DFT results

Formula	Space group	System	measured	Theory	Result
CoFeMn2	P4mm	-	-	DFT (PBE)	lattice parameter a 2.814 Å; lattice parameter c 5.779 Å; mass density 8.151 g/cm³; average nearest-neighbour interatomic distance 2.441 Å; shortest Mn–neighbor distance in the first coordination shell 2.447 Å; maximum distance from Mn to its first-shell neighbors 2.488 Å
beta-InSe	-	-	a = 4, c = 16.62 Å (powder, X-ray diffraction), density 5.55 g/cm³ (hexagonal)	PBE+D3(BJ)	lattice parameter a 4.020 Å; lattice parameter c 16.71 Å; mass density 5.503 g/cm³; average nearest-neighbour interatomic distance 2.655 Å
Ti2CaBaO6	P4mm	-1.5% (001) biaxial strain	-	DFT (PBE)	lattice parameter a 3.833 Å; lattice parameter c 9.053 Å; mass density 4.609 g/cm³; average nearest-neighbour interatomic distance 2.010 Å; shortest Ba–neighbor distance in the first coordination shell 2.723 Å; maximum distance from Ba to its first-shell neighbors 2.803 Å
Ga4As3Sb	Cm	+1% biaxial strain in the (001) plane	-	DFT (PBEsol)	lattice parameter a 13.68 Å; cell parameter along the b axis 4.129 Å; lattice parameter c 7.033 Å; mass density 5.321 g/cm³; average nearest-neighbour interatomic distance 2.479 Å; shortest As–neighbor distance in the first coordination shell 2.437 Å
ordered Si0.5Ge0.5	Cm	+2% (001) biaxial strain	-	DFT (PBE)	lattice parameter a 17.63 Å; cell parameter along the b axis 4.051 Å; lattice parameter c 7.883 Å; mass density 3.666 g/cm³; average nearest-neighbour interatomic distance 2.428 Å; shortest Si–neighbor distance in the first coordination shell 2.394 Å
Ge2As2Te5	P-3m1	-3% (0001) biaxial strain	unstrained Ge2As2Te5 (trigonal, P-3m1): a = 4.084, c = 17.01 Å, density 6.3 g/cm³ (X-ray density)	rev-vdW-DF2	lattice parameter a 4.029 Å; lattice parameter c 17.22 Å; mass density 6.402 g/cm³; average nearest-neighbour interatomic distance 2.881 Å; shortest Te–neighbor distance in the first coordination shell 2.826 Å; maximum distance from Te to its first-shell neighbors 3.006 Å
TiZrS3Se	P3m1	ε_[11-20] = +2%, uniaxial	-	r2SCAN+D3(BJ)	lattice parameter a 3.583 Å; lattice parameter c 11.62 Å; mass density 3.993 g/cm³; average nearest-neighbour interatomic distance 2.510 Å; shortest S–neighbor distance in the first coordination shell 2.448 Å; maximum distance from S to its first-shell neighbors 2.538 Å
ordered W0.5Mo0.5N	P-6m2	-2.4% (0001) biaxial strain	-	DFT (PBEsol)	lattice parameter a 2.764 Å; lattice parameter c 23.13 Å; mass density 13.36 g/cm³; average nearest-neighbour interatomic distance 2.147 Å; shortest N–neighbor distance in the first coordination shell 2.137 Å; maximum distance from N to its first-shell neighbors 2.169 Å